1. Al5Sb3Te3 (Pmm2): r2SCAN formation energy from the elements -0.4 eV atom⁻¹
2. Co2NiGa (P4/mmm), spins parallel: PBEsol lattice parameter along the a axis 3.466 Å, unit-cell parameter c 3.677 Å, calculated density 9.257 g/cm^3, average distance from each atom to its closest neighbor 2.451 Å
3. In5GaSe6 (Cm), +2% biaxial strain in the (001) plane: rev-vdW-DF2 cell volume per atom 30 Å³/atom
4. alpha-tungsten monoboride (I4_1/amd), +1% biaxial strain in the (110) plane: PET-OMat-S (machine-learned potential) cell volume per atom 11 Å³/atom; vs experimental value: unstrained WB (I41/amd): volume 10.27 Å³/atom (diffraction)
5. LaFeC2 (Cc): PBEsol total magnetic moment per atom 0.2 μ_B/atom
6. Cu3ZnTe4 (P-43m): r²SCAN+rVV10 formation energy from the elements -0.1 eV atom⁻¹
7. V2Pt3 (Immm): SCAN+rVV10 (remark: doubtful: it includes the strain energy of another functional's geometry) formation energy from the elements -0.7 eV atom⁻¹
8. CdZn2O3 (P3m1): BEEF-vdW formation energy from the elements -1.3 eV atom⁻¹
9. LiSc4Co2 (R-3m), on the lattice of LiSc4Ir2: PET-OMat-S (machine-learned potential) bulk modulus B_0 56 GPa
10. hexagonal zinc selenide, +1.5% uniaxial strain along [11-20]: HSE06 lattice parameter along the a axis 4.024 Å, unit-cell parameter c 6.587 Å, calculated density 5.138 g/cm^3, average distance from each atom to its closest neighbor 2.468 Å, shortest Se nearest-neighbour distance 2.468 Å, d_max from Se to its first coordination shell 2.478 Å; vs experimental value: unstrained ZnSe (wurtzite, P63mc): a = 3.996, c = 6.55 Å, density 5.26 g/cm³ (300 K)
11. Ruddlesden–Popper bilayer strontium ruthenate (I4/mmm), -1% biaxial strain in the (110) plane: r2SCAN density of states within about 0.4 eV of the Fermi energy 0.248 states/eV per atom, spin polarization near the Fermi level -81.77 %, largest on-site spin moment 1.247 Bohr magnetons, strain energy E_s 2.264 meV/atom, mean biaxial stress (tension positive) -2.869 GPa
12. CaBi2TiO6 (R3), at 8 GPa: r2SCAN cell volume per atom 13 Å³/atom